Calculated properties

crystal, space group, observed, method, volume per atom [Å³/atom]
orthorhombic V₁₁Ge₈, "Pnma, orthorhombic", -, r2SCAN meta-GGA, 14.1
pyrochlore Tm₂Ti₂O₇, -, -, r2SCAN meta-GGA, 11.3
orthorhombic EuMgPd, "Pnma, orthorhombic", volume = 23.96 Å³/atom (diffraction), r2SCAN+rVV10, 23.0
rhombohedral Ce₂NBr, "R3̄m, rhombohedral", -, r2SCAN meta-GGA, 22.2
orthorhombic ErAlGeO₅, "Pbam, orthorhombic", -, HSE06 hybrid DFT, 10.4
Rb2NaScBr6, Fm-3m, -, r2SCAN+rVV10, 32.2
orthorhombic Ba₂La₂O₅, "Pnma, orthorhombic", -, r2SCAN meta-GGA, 20.7
orthorhombic Mg₄NiPb, "Immm, orthorhombic", -, r2SCAN meta-GGA, 20.9
orthorhombic YAu, "Cmcm, orthorhombic", YAu (Pm-3m): volume = 22.54 Å³/atom (diffraction), r2SCAN meta-GGA, 23.8
monoclinic AgCuSe₂, "P2₁/c, monoclinic", -, r2SCANh, 20.4
cubic Sr₃BiBr₃, "I4₁32, cubic", -, r2SCAN+rVV10, 38.1
layered LiRhO₂, -, -, r2SCAN+rVV10, 9.3
monoclinic Pd₄AuB, "C2/c, monoclinic", -, r2SCAN meta-GGA, 14.3
MgZn2Te3, Cc, -, vdW-DF3-opt2, 30.3
rhombohedral NaSbTe₂, "R3̄m, rhombohedral", -, r2SCAN meta-GGA, 31.7
half-Heusler ErAuPb, -, volume = 25.00 Å³/atom (diffraction), r2SCAN meta-GGA, 25.5
monoclinic Zr₂Cu, "C2/m, monoclinic", Zr2Cu (I4/mmm): volume = 19.33 Å³/atom (diffraction), r2SCAN meta-GGA, 19.5
Sr2GaGeP, Cmc21, -, HSE06 hybrid DFT, 26.9
monoclinic MgCrO₄, "C2/m, monoclinic", volume = 12.47 Å³/atom (diffraction), r2SCAN meta-GGA, 12.3
cubic Tb₃₂MgPo₃₁, "Pm3̄m, cubic", -, r2SCAN+rVV10, 31.3
monoclinic La₃PtSn₃, "C2/m, monoclinic", -, r2SCAN meta-GGA, 28.9
hexagonal IrCu₇₂Si₂₃, "P6̄m2, hexagonal", -, r2SCAN meta-GGA, 11.7
hexagonal ZnWN₂, "P6₃mc, hexagonal", -, r2SCAN+rVV10, 10.5
orthorhombic SnS, "Pnma, orthorhombic", volume = 24.31 Å³/atom (diffraction), vdW-DF-cx, 23.7